Calculated properties

According to HSE06, orthorhombic MnIrPtAu (No. 47) (on the lattice of TiIrPtAu) has a net spin moment of 1.33 Bohr magnetons per atom. According to HSE06+D3, 3R-WS₂ has a lattice parameter a of 3.145 Å, a c-axis length of 18.92 Å, a ρ_calc of 7.624 g/cm3, an average distance from each atom to its closest neighbor of 2.391 Å, a d_min(S–first shell) of 2.391 Å and a first-shell S bond distance (max.) of 2.391 Å. In experiments on it, a = 3.158, c = 18.49 Å (3R) and the density is 7.73 g/cm³ (3R). At the PBEsol level, rhombohedral CdHg₂Zn₂Se₅ (No. 160) (remark: without LO-TO splitting) shows a highest phonon wavenumber at q = 0 (without LO–TO splitting) of 224 cm-1. At the DD-RSH-CAM level, tetragonal Na₂Bi₂O₂SSe (No. 99) shows a computed direct band gap of 2.356 eV. At the PBEsol level, rhombohedral KZn₂BO₃Cl₂ (No. 155) shows a total (electronic + ionic) dielectric constant of 5.4. At the PBEsol level, cubic Cr₂Co (No. 227) (-1.5% biaxial strain in the (111) plane, other dimensions held) shows an elastic strain energy of 9.296 meV/atom and a half-trace of the in-plane stress tensor (compression negative) of -9.298 GPa. According to MACE-MPA-0 (machine-learned potential), trigonal VCrC (No. 156) (remark: without LO-TO splitting) has a highest phonon wavenumber at q = 0 (without LO–TO splitting) of 648 cm-1. At the SevenNet-0 (machine-learned potential) level, trigonal InGeSbI₆ (No. 149) shows an atomic volume of 44.9 Å³/atom. At the r²SCAN+rVV10 level, ZrMo2O8 (C2/m) shows an atomic volume of 14.3 Å³/atom. Experiment gives ZrMo2O8 (C2/c) a volume of 13.00 Å³/atom (diffraction). At the optB88-vdW+U level, LuAuO2 (P63/mmc) shows a harmonic average of the effective mass of holes over crystal directions of 0.744 mₑ. At the LDA level, trigonal NbTi₃Sb₂P₂ (No. 156) shows a DOS near E_F (about ±0.2 eV) of 0.430 states/eV per atom. According to LDA, rhombohedral PbSb₂Te₄ (No. 166) has a ΔE_f of -0.18 eV per atom.